Calculated properties

cubic lanthanum ferrite, at 2.5 GPa by DFT (r2SCAN) (remark: doubtful) → maximum spin magnetic moment on a single atom 3.562 Bohr magnetons; vs experiment: LaFeO3 (orthorhombic perovskite, Pnma) at ambient pressure: ordered moment = 4.6 μB (for Fe)
CaZrP2 (R-3m) by DFT (PBEsol) → calculated VBM–CBM gap 0.00 eV
GaBP₂ (#115), -1% biaxial strain in the (001) plane by B3LYP → calculated VBM–CBM gap 1.52 eV
cubic CaRuO3 (Pm-3m) by DFT (PBEsol) (remark: not the ground state; doubtful) → maximum spin magnetic moment on a single atom 0.949 Bohr magnetons
LaOH (#70) by DFT (PBE) → crystallographic density Dx 4.914 g/cc, average nearest-neighbor distance ⟨dNN⟩ 2.410 Å, cell parameter a 7.664 Å, cell parameter along the b axis 9.518 Å, c 11.56 Å, average nearest-neighbor distance at the 6-coordinate La site 2.414 Å
ZrTi₅N₆ (#12) by DFT (r2SCAN) → volume per atom 10.0 Å^3/atom
Au₃Ga₃Bi₂ (#25) by DFT (PBE) → average DOS within approximately ±0.2 eV of the Fermi level 0.438 states/eV per atom
KNbCl6 (F-43m), +2.4% biaxial strain in the (001) plane, other dimensions held by hybrid DFT (HSE06) → calculated VBM–CBM gap 3.09 eV
TaW (#65), -1.2% biaxial strain in the (100) plane by EAM (force field) → strain energy 5.409 meV atom⁻¹, average of the two in-plane principal stresses (tension taken as positive) -4.298 GPa
rhombohedral antimony, started as R-3m by PBE+D3(BJ) → volume per atom 29.8 Å^3/atom; vs experiment: volume = 30.21 Å³/atom (299 K, diffraction)
MnSe (manganese selenide) (#216), spins alternating (111) planes by DFT-LDA → crystallographic density Dx 5.123 g/cc, average nearest-neighbor distance ⟨dNN⟩ 2.347 Å; vs experiment: MnSe (cubic, Fm-3m): density = 5.45 g/cm³ (298 K)
full-Heusler Rh₂MnSi by DFT (PBEsol) → average DOS within approximately ±0.2 eV of the Fermi level 0.497 states/eV per atom, mean carrier speed at the Fermi energy 3.771 10⁵ m/s, spin polarisation near the Fermi level 3.71 %, Hill-averaged shear modulus GH 39.36 GPa, VRH Young's modulus 111.9 GPa, single-crystal elastic constant C11 248.0 GPa
ordered Mg₀.₅Zn₀.₅Se (#160) by DFT (PBE) → volume per atom 25.2 Å^3/atom
CoCu (#187), +2% uniaxial strain along [11-20], other dimensions held by DFT (r2SCAN) → magnetization M 0.91 Bohr magnetons per atom
sphalerite (zinc sulfide), -2.4% biaxial strain in the (001) plane by DFT-LDA (remark: without LO-TO splitting) → maximum zone-center phonon frequency (no LO-TO splitting) 311 1/cm; vs experiment: unstrained ZnS (F-43m): highest zone-centre phonon = 277 cm⁻¹ (Raman scattering at room temperature)
Cr2HfZrN4 (Cmmm), -4.5% biaxial strain in the (001) plane, other dimensions held by SCAN → calculated VBM–CBM gap 0.00 eV
HfTi3O8 (Pm), -2% biaxial strain in the (001) plane by GFN1-xTB (tight binding) (remark: doubtful: it relaxed to a cell whose proportions differ from the given one's by over 8%) → volume per atom 15.6 Å^3/atom
RhPtAl₂ (#123) by PET-OMat-S (machine-learned potential) (remark: without LO-TO splitting) → maximum zone-center phonon frequency (no LO-TO splitting) 379 1/cm
TaSn₂S₃Se₃ (#156) by DFT-LDA → average DOS within approximately ±0.2 eV of the Fermi level 0.250 states/eV per atom
TaVC₂ (#123) by PET-OMat-S (machine-learned potential) (remark: without LO-TO splitting) → maximum zone-center phonon frequency (no LO-TO splitting) 674 1/cm
Ga₂AlN₃ (#186), -1% biaxial strain in the (10-10) plane by DFT (PBEsol) → hole conductivity effective mass (directional harmonic mean) 0.588 m_0, strain energy 2.850 meV atom⁻¹, average of the two in-plane principal stresses (tension taken as positive) -4.027 GPa
AuGa₃ (#38) by DFT (PBEsol) → average DOS within approximately ±0.2 eV of the Fermi level 0.356 states/eV per atom
ordered In₀.₅Ga₀.₂₅Al₀.₂₅As (#8) by hybrid DFT (HSE06) → calculated lowest direct band-gap energy E_dir 1.049 eV
SnPbSSe (#160) by DFT-LDA (remark: without LO-TO splitting) → maximum zone-center phonon frequency (no LO-TO splitting) 188 1/cm
L10 AuPd by DFT (PBE) → volume per atom 16.6 Å^3/atom
ordered Hg₀.₅Zn₀.₅S (#156), at 1 GPa by DFT (r2SCAN) → calculated VBM–CBM gap 0.67 eV
ordered Sn₀.₇₅Ge₀.₇₅Si₁.₅N₄ (#1) by DFT (r2SCAN) → electron effective mass 0.34 m_0
ordered Sc₀.₅In₀.₅N (#156) by PW91 (remark: doubtful) → hole conductivity effective mass (directional harmonic mean) 0.559 m_0
In2PSb (C222) by PET-OMat-S (machine-learned potential) → Hill-averaged shear modulus GH 22.27 GPa, VRH Young's modulus 58.83 GPa, Voigt-Reuss-Hill Poisson ratio ν_VRH 0.321, vL (polycrystal) 3.625 km s⁻¹, transverse sound velocity vt of the polycrystalline aggregate 1.863 km s⁻¹, elastic-constant Debye temperature TD 213.2 K
GaAl₂P₃ (#156) by r²SCAN+D3(BJ) → volume per atom 20.2 Å^3/atom
Cu₂SrO₂ (#141) by SCAN (remark: doubtful: it includes the strain energy of another functional's geometry) → formation energy from the elements -1.56 eV per atom
Zr₂Rh (#140) by PBEsol+SOC → calculated VBM–CBM gap 0.00 eV; vs experiment: band gap = 0 eV (a metal, no gap)